Measurements on InPS4 (I-4) find a band gap of 3.44 eV. Within GW (G0W0@PBE), InPS4 in I-4 is found to have a calculated smallest direct gap of 3.708 eV. Within GW (G0W0@PBE), zirconium orthogermanate (ZrGeO4) in Cmmm (at 1.5 GPa) is found to have a calculated smallest direct gap of 2.862 eV. HfSn3O8 in C2/m was studied in HSE03, where its calculated smallest direct gap equals 3.119 eV. When PbSe (Fm-3m) is measured, the smallest direct gap is 0.29 eV (rocksalt, 300 K, direct). Within GW (G0W0@PBE), rock-salt PbSe in Fm-3m is found to have a calculated smallest direct gap of 0.604 eV. ZrSnSSe3 in P3m1 (under biaxial strain of +2.4% in the (0001) plane) was studied in DFT-PBEsol, where its calculated smallest direct gap equals 0.999 eV. As measured, GeO2 (rutile, P42/mnm) has a band gap of 4.68 eV (10 K, optical absorption). germanium(IV) oxide (GeO2) in C222_1 was studied in vdW-DF-cx, where its calculated smallest direct gap equals 3.167 eV. Within DFT (LDA), Ge2Bi2S2Te3 in Cm is found to have a calculated smallest direct gap of 0.620 eV. Within DFT-PBEsol, ZnC6 in P6/mmm (remark: doubtful: the gap is so narrow that the bands may be crossed or inverted) is found to have a calculated smallest direct gap of 0.034 eV. Sn4S7Se in R3m (+0.75% uniaxial strain along [1-100]) was studied in PBE0@PBE, where its calculated smallest direct gap equals 2.443 eV. HgCd2S2Se in P3m1 (under biaxial strain of -0.8% in the (0001) plane) was studied in DFT-HSE06, where its calculated smallest direct gap equals 1.173 eV. Within DFT-r2SCAN, Zn4S3Se in P3m1 is found to have a calculated smallest direct gap of 2.211 eV. Within DFT-HSE06, Ga4TeSe2S in P3m1 is found to have a calculated smallest direct gap of 1.388 eV. Within DFT (LDA), PbAl2ZrO6 in Imm2 is found to have a calculated smallest direct gap of 3.101 eV. Na2TaNbO6 in R3 (-1.5% biaxial strain in the (0001) plane) was studied in PBE0@PBE, where its calculated smallest direct gap equals 7.009 eV. SnWO5 in Pmc2_1 (uniaxial strain ∥ [001]: +2%, transverse dimensions constant) was studied in DFT-r2SCAN, where its calculated smallest direct gap equals 2.088 eV. HfTiI8 in P2 (uniaxial strain ∥ [100]: +1%, transverse dimensions constant) was studied in PBE+D3(BJ), where its calculated smallest direct gap equals 1.115 eV.